Computed values

AuI [F-43m] | PBE | calculated bandgap energy 0.00 eV
rocksalt strontium selenide [Fm-3m], shear strain of +4.5% between the [001] and [110] directions | HSE06@PBE | calculated bandgap energy 2.97 eV; vs measured: unstrained SrSe (NaCl type, Fm-3m): band gap = 3.81 eV (single crystal, 2 K, indirect, X conduction band to Γ valence band)
rhombohedral magnesium germanium nitride [R-3m], +3% equibiaxial strain in (0001) | PBEsol | calculated bandgap energy 1.87 eV; vs measured: MgGeN2 (Pna21): band gap = 4.28 eV (film, optical transmittance)
trigonal gallium aluminum nitride GaAl2N3 [P3m1], -3% equibiaxial strain in (0001) | GW (G₀W₀@PBE) | calculated bandgap energy 4.00 eV; vs measured: GaAl2N3 (alloy, P63mc): band gap = 4.87 eV (film, optical transmittance and reflectance)
trigonal scandium aluminum nitride ScAl2N3 [P3m1] | GW (G₀W₀@PBE) | calculated bandgap energy 4.05 eV
tetragonal ordered In0.25Ga0.5Al0.25P [P-4m2] | PBE+D4 | calculated bandgap energy 1.41 eV
wurtzite ZnS [P63mc] | LDA | calculated bandgap energy 2.20 eV; vs measured: band gap = 3.91 eV (2H, 2 K, gap at Gamma)
antifluorite lithium selenide [Fm-3m] | GW (G₀W₀@PBE) | calculated bandgap energy 4.41 eV
In2GaAlAs4 [P-42m], on the lattice of In2GaAlSb4 | B3LYP | calculated bandgap energy 0.00 eV
matlockite (PbFCl) | GLLB-SC | calculated bandgap energy 5.90 eV; vs measured: optical gap = 4.59 eV (single crystal, transmission edge)
TiNiSb [F-43m] | LDA | calculated bandgap energy 0.00 eV
tetragonal gallium aluminum phosphide Ga2AlP3 [I-4m2] | PBEsol | calculated bandgap energy 1.47 eV
trigonal ordered Mg0.5Zn0.5Se [P3m1], -1% equibiaxial strain in (0001) | LDA | calculated bandgap energy 1.61 eV
tetragonal PbTiO3 [P4mm], -2.4% biaxial strain in the (001) plane | HSE06 | calculated bandgap energy 3.02 eV
tetragonal ordered Mg0.5Zn0.5O [P4/mmm] | GW (G₀W₀@PBE) | calculated bandgap energy 3.48 eV; vs measured: Mg0.5Zn0.5O (alloy, P63mc): band gap = 4.5 eV (film)
titanium nitride, at the lattice parameters of HfN | PBE | calculated bandgap energy 0.00 eV; vs measured: unstrained TiN (rock-salt (B1), Fm-3m): band gap = 0 eV (a metal, no gap)
orthorhombic ordered Zr0.75Ti0.25O2 [C222] | PBE | calculated bandgap energy 2.94 eV
cubic calcium fluoride [Fm-3m], -1.5% equibiaxial strain in (001) | HSE06 | calculated bandgap energy 9.55 eV; vs measured: unstrained CaF2 (Fm-3m): optical gap = 11.2 eV (VUV reflectance)
1T-lithium titanium disulfide, +1.6% equibiaxial strain in (11-20) | PBEsol | calculated bandgap energy 0.00 eV
tetragonal ordered In0.5Al0.5N [I-42d] | r²SCAN | calculated bandgap energy 1.86 eV; vs measured: In0.5Al0.5N (alloy, wurtzite, P63mc): optical gap = 2.56 eV (film, sputtered on sapphire, degenerate n-type 10^20-10^21 cm-3, Burstein-Moss shifted)
wurtzite zinc telluride | HSE06+D3(BJ) | calculated bandgap energy 2.29 eV; vs measured: ZnTe (P63mc): band gap = 2.3 eV (nanostructure, micro-photoluminescence of single nanowires at room temperature)
tetragonal calcium carbide [I4/mmm] | HSE06@PBE | calculated bandgap energy 2.42 eV
tetragonal ordered Ge0.25Si0.75 [P-4m2], shear strain of +1.5% between the [110] and [001] directions | HSE06 | calculated bandgap energy 0.98 eV
tetragonal B2NAs [P-4m2], +1.5% [110] uniaxial strain | revPBE | calculated bandgap energy 0.00 eV
zincblende cadmium selenide, at p = 3 GPa | PBEsol+SOC | calculated bandgap energy 0.45 eV; vs measured: CdSe (zincblende, F-43m) at ambient pressure: band gap = 1.7 eV (300 K)
rocksalt sodium bromide [Fm-3m], at p = 2 GPa | HSE06 | calculated bandgap energy 5.57 eV; vs measured: NaBr (rock-salt, Fm-3m) at ambient pressure: band gap = 7.5 eV (approximate)
cubic intermetallic HfAu2Al [Fm-3m], at the lattice parameters of HfAu2In | LDA | calculated bandgap energy 0.00 eV
tetragonal B2NP [P-4m2] | GW (G₀W₀@PBEsol) | calculated bandgap energy 1.33 eV
BaSe [Fm-3m], on the lattice of BaS | LDA+SOC | calculated bandgap energy 1.53 eV; vs measured: unstrained BaSe (NaCl structure, Fm-3m): band gap = 3.42 eV (2 K, indirect, X-Gamma)
Cs2AgBiBr6 [Fm-3m], at 1.5 GPa | HSE06@PBE | calculated bandgap energy 2.05 eV; vs measured: Cs2AgBiBr6 (double perovskite, Fm-3m) at ambient pressure: band gap = 2.19 eV
CuAu-ordered InGaP2 [P-4m2], +3% biaxial strain in the (001) plane, other dimensions held | LDA (VWN) | calculated bandgap energy 0.47 eV; vs measured: unstrained InGaP2 (alloy, F-43m): band gap = 1.9 eV (295 K)
wurtzite Si0.5Ge0.5 [P6_3mc], -2.4% equibiaxial strain in (0001) | PBEsol | calculated bandgap energy 0.20 eV; vs measured: Si0.5Ge0.5 (alloy, amorphous): optical gap = 1.43 eV (film, hydrogenated a-Si,Ge:H, about 50 at.% Ge, magnetron sputtered, Tauc plot)